When unstrained CoFe (Pm-3m) is measured, the volume is 11.66 Å³/atom (diffraction). At the PBEsol level, CoFe (Cmmm) (-0.5% uniaxial strain along [001]) shows a volume of 11 Å³ per atom.

At the PET-OMat-S (machine-learned potential) level, Mo1 O6 W1 (Pmm2, No. 25) shows a volume of 14 Å³ per atom.

At the PBE level, Cr2 Si1 (P-3m1, No. 164) (-2.4% biaxial strain in the (11-20) plane, other dimensions held) (remark: doubtful) shows a mean density of states in a window of roughly ±0.2 eV centred on E_F of 0.856 states/eV per atom, a degree of spin polarisation around E_F of -18.03 %, a largest atomic spin magnetic moment of 1.221 μ_B, an energy difference ΔE with respect to the unstrained lattice of 19.35 meV per atom and an average in-plane stress (tensile positive) of -11.27 GPa.

According to PBEsol, Sr4Cl5F3 (P-43m) has a formation energy of -2.9 eV atom⁻¹.

At the r2SCAN+rVV10 level, As1 B2 N1 (P-6m2, No. 187) (on the lattice of B2NP) shows an average nearest-neighbor distance of 1.679 Å and a mean distance d_avg of the 3 nearest atoms from the As site of 1.679 Å.

According to r2SCAN, Ba1 Fe2 Hf1 O6 (R3, No. 146) has a largest atomic spin magnetic moment of 3.981 μ_B.

At the LDA level, Cd1 Ni1 Pd2 (Pmm2, No. 25) (spins ferromagnetic) shows a unit-cell edge length a of 2.765 Å, a b lattice parameter of 4.367 Å, a c lattice constant of 4.659 Å, a calculated density of 11.33 g/cc and an average nearest-neighbor distance of 2.654 Å.

According to PBEsol, C2 Si1 Zr1 (R3m, No. 160) (+3.6% biaxial strain in the (0001) plane) (remark: doubtful) has a relative permittivity ε_r (electronic contribution, averaged over directions) of 13.71 and a zero-frequency electronic refractive index (directional average) of 3.702.